Calculated properties

tetragonal AgInTe$_{2}$ (I-42m), ε$_{biax}$ = +1% in the (110) plane / DFT-r2SCAN / volume per atom: 35.7 A^3/atom [observed: unstrained AgInTe2 (I-42d): volume = 33.02 Å³/atom (diffraction)]
orthorhombic Ge$_{2}$N$_{2}$O (Cmc2$_{1}$) / HSE06+BSE / BSE refractive index at 589 nm: 2.106 [observed: Ge2N2O (phase not stated): refractive index = 1.8 (film, GeO2 layer nitrided by long ammonia anneal)]
MnPd2In (Fm-3m) / r2SCAN-L / volume per atom: 16.4 A^3/atom
rhombohedral SnAs$_{2}$S$_{2}$Te$_{2}$ (R3m) / DFT-HSE06 (remark: doubtful: it includes the strain energy of another functional's geometry) / formation energy from the elements: -0.01 eV/atom
B2AsSb (R3m), +3% uniaxial strain along [1-100] / SOGGA / strain energy per atom: 10.21 meV per atom / σ (uniaxial, tension positive): 6.924 GPa
cubic MgHfPtZn (F-43m), ε$_{biax}$ = -1.5% in the (001) plane / rSCAN / computed bandgap: 0.00 eV
Y2Ni2Ga (Immm) / r2SCAN+rVV10 / electronic density of states near the Fermi level (within about 0.2 eV): 0.620 states/eV per atom
tetragonal Al$_{8}$NP$_{7}$ (P-4m2) / DFT-r2SCAN / lowest zone-center optical phonon frequency (negative if imaginary): 134.0 cm⁻¹ / directionally averaged lattice thermal conductivity κ$_{L}$ at 300 K: 54.13 W m-1 K-1 / 300 K lattice thermal conductivity (LTC) transverse to the c axis: 54.49 W m-1 K-1 / c-axis lattice thermal conductivity at 300 K: 53.42 W m-1 K-1 / directionally averaged lattice thermal conductivity at 300 K without isotope scattering: 54.14 W m-1 K-1
Sc3Co6In2Ga (C2/m) / PET-OMat-S (machine-learned potential) / formation energy from the elements: -0.26 eV/atom
rhombohedral SbGaF$_{6}$ (R-3) / PET-MAD-S 1.6+D3(BJ) (machine-learned potential) (remark: without LO-TO splitting) / highest Γ-point phonon frequency: 551 cm⁻¹
tetragonal ZnGa$_{2}$Te$_{4}$ (P-42m) / PET-OMAD-S (machine-learned potential) / volume per atom: 29.5 A^3/atom
hexagonal In$_{2}$Sn (P6$_{3}$/mmc) / DFT-PBEsol (remark: without LO-TO splitting) / highest Γ-point phonon frequency: 123 cm⁻¹